compound	symmetry	system	theory	remark	result	expt.
cubic KTaO3	-	Ge_{Ta} center, 1 in every 7 substituted	HSE06	-	calculated max. energy gap near EF 3.911 eV; calculated HOMO-LUMO energy gap ΔEHL 0.000 eV	undoped KTaO3 (perovskite, Pm-3m): band gap = 3.6 eV
CaCoF5	C2/c, monoclinic	Sr_{Ca} center, 1 in every 4 substituted	TM	not the ground state	calculated max. energy gap near EF 0.810 eV; calculated HOMO-LUMO energy gap ΔEHL 0.810 eV	-
CuPN2	I-42d	Pb substituting for P, 1 in 8	PBEsol	-	calculated max. energy gap near EF 0.733 eV; calculated HOMO-LUMO energy gap ΔEHL 0.000 eV	-
ZrOTe	P4/nmm	-	DD-RSH-CAM	-	calculated max. energy gap near EF 1.317 eV; calculated HOMO-LUMO energy gap ΔEHL 1.317 eV	-
Zn4STe3	Amm2	-	evGW0@PBEsol	-	calculated max. energy gap near EF 1.221 eV; calculated HOMO-LUMO energy gap ΔEHL 1.221 eV	-
RbGeBr2I	P21/m, monoclinic	neutral I_{Ge} center, supercell size: 30 atoms	HSE06	-	calculated max. energy gap near EF 1.012 eV; calculated HOMO-LUMO energy gap ΔEHL 0.932 eV; net magnetic moment of the simulation cell (spin only) 1 μB; maximum site-projected spin moment 0.192 μB	-
chalcopyrite ZnSnP2	I-42d	-	r²SCAN-L	-	calculated max. energy gap near EF 1.086 eV; calculated HOMO-LUMO energy gap ΔEHL 1.086 eV	band gap = 1.45 eV (chalcopyrite, 300 K, direct, undoped)
ordered AlP0.25As0.75	I-42m, tetragonal	-	DD-r²SCANH	-	calculated max. energy gap near EF 2.270 eV; calculated HOMO-LUMO energy gap ΔEHL 2.270 eV	-
ordered Cd0.5Hg0.5S	Pmc21, orthorhombic	Sb_{S} center (site 2 of 2), 1 in every 16 substituted	HSE06	-	calculated max. energy gap near EF 0.755 eV; calculated HOMO-LUMO energy gap ΔEHL 0.000 eV	-
Na4MoN2O2	P-1, triclinic	neutral V_{Mo} center, supercell size: 36 atoms	HSE06	-	calculated max. energy gap near EF 2.857 eV; calculated HOMO-LUMO energy gap ΔEHL 2.857 eV	-
BiGaTeO6	P312	Zn substituting for Ga, 1 in 6	r²SCAN-L	-	calculated max. energy gap near EF 2.528 eV; calculated HOMO-LUMO energy gap ΔEHL 0.000 eV	undoped BiGaTeO6 (P312): band gap = 3.49 eV (298 K, UV-vis diffuse reflectance)
RbVN2	Fd-3m, cubic	P_{N} center, 1 in every 16 substituted	PBEsol	-	calculated max. energy gap near EF 0.292 eV; calculated HOMO-LUMO energy gap ΔEHL 0.292 eV	-
K2BaMo2O8	R-3m	Cr substituting for Mo, 1 in 4	HSE06	-	calculated max. energy gap near EF 4.503 eV; calculated HOMO-LUMO energy gap ΔEHL 4.503 eV	-
InNiF6	R-3, rhombohedral	Pb_{In} center, 1 in every 4 substituted	HISS	doubtful: the run may have ended in a false, metastable or unconverged electronic or spin state	calculated max. energy gap near EF 1.456 eV; calculated HOMO-LUMO energy gap ΔEHL 0.311 eV; net magnetic moment of the simulation cell (spin only) 5 μB; maximum site-projected spin moment 1.689 μB	-
AgCNS	Pnnm, orthorhombic	Cu_{Ag} center, 1 in every 8 substituted	GW (G0W0 from r²SCAN)	-	calculated max. energy gap near EF 3.312 eV; calculated HOMO-LUMO energy gap ΔEHL 3.312 eV	AgCNS (C2/c): band gap = 3.4 eV (powder, nanostructure, diffuse reflectance)
NaBiHf2O6	R3, rhombohedral	neutral V_{O} center (2-fold site), supercell size: 40 atoms	HSE06	-	calculated max. energy gap near EF 2.105 eV; calculated HOMO-LUMO energy gap ΔEHL 2.105 eV	-
GaAlN2	P4/nmm	neutral Al vacancy, 32-atom cell	RS-DDH	-	calculated max. energy gap near EF 1.833 eV; calculated HOMO-LUMO energy gap ΔEHL 0.000 eV; net magnetic moment of the simulation cell (spin only) 3 μB; maximum site-projected spin moment 0.539 μB	-
SrV2P4O14	P-1, triclinic	N_{P} center (site 1 of 2), 1 in every 8 substituted	PBEsol	-	calculated max. energy gap near EF 1.306 eV; calculated HOMO-LUMO energy gap ΔEHL 0.041 eV	-
Au3TaSe4	P-43m	Zr substituting for Ta, 1 in 4	mBJ	-	calculated max. energy gap near EF 1.043 eV; calculated HOMO-LUMO energy gap ΔEHL 0.000 eV	-
CdZn5Te6	P3m1, trigonal	-	BEEF-vdW	-	calculated max. energy gap near EF 0.939 eV; calculated HOMO-LUMO energy gap ΔEHL 0.939 eV	-
ZrO2	Pca21, orthorhombic	-	LAK	-	calculated max. energy gap near EF 4.492 eV; calculated HOMO-LUMO energy gap ΔEHL 4.492 eV	ZrO2 (phase not stated): band gap = 5.6 eV (nominal reported gap)
BaTiO3	C2221, orthorhombic	Br_{O} center (site 5 of 5), 1 in every 18 substituted	HSE06	-	calculated max. energy gap near EF 3.345 eV; calculated HOMO-LUMO energy gap ΔEHL 0.000 eV	undoped BaTiO3 (P4mm): band gap = 3.1 eV (single crystal)
InGaS3	P61, hexagonal	-	DD-r²SCANH	-	calculated max. energy gap near EF 3.776 eV; calculated HOMO-LUMO energy gap ΔEHL 3.776 eV	band gap = 2.73 eV (imaging spectroscopic ellipsometry)
normal spinel MgAl2O4	-	Se_{O} center, 3.12% Se-doped	r2SCAN	-	calculated max. energy gap near EF 4.596 eV; calculated HOMO-LUMO energy gap ΔEHL 4.596 eV	-
MgZnSnO4	Cm	neutral Sn vacancy (6-fold site), 28-atom cell	HSE06	doubtful	calculated max. energy gap near EF 0.746 eV	-
ordered GaP0.5As0.5	P21/m, monoclinic	-	PBEsol	-	calculated max. energy gap near EF 0.352 eV; calculated HOMO-LUMO energy gap ΔEHL 0.352 eV	GaP0.5As0.5 (alloy, F-43m): band gap = 2.0 eV (300 K)
Ga5Al3P2As6	Pm	neutral P-on-Al antisite (site 3 of 3), 32-atom cell	HSE06	doubtful	calculated max. energy gap near EF 0.237 eV	-
CuGa3Al2O8	Imm2, orthorhombic	-	HISS	doubtful	calculated max. energy gap near EF 2.301 eV	-
Sr5O4	I4/m	-	r2SCAN	-	calculated max. energy gap near EF 2.153 eV; calculated HOMO-LUMO energy gap ΔEHL 0.087 eV	-
Ba2LaTaO6	R-3, rhombohedral	Nb_{Ta} center, 25% Nb-doped	MN12-SX	-	calculated max. energy gap near EF 5.071 eV; calculated HOMO-LUMO energy gap ΔEHL 5.071 eV	-
HfTiSe4	Imma	-	r²SCANh	-	calculated max. energy gap near EF 0.280 eV; calculated HOMO-LUMO energy gap ΔEHL 0.280 eV	-
InGa3BP5	R3m, rhombohedral	Sn_{In} center, 1 in every 7 substituted	AM05	doubtful	calculated max. energy gap near EF 0.531 eV	-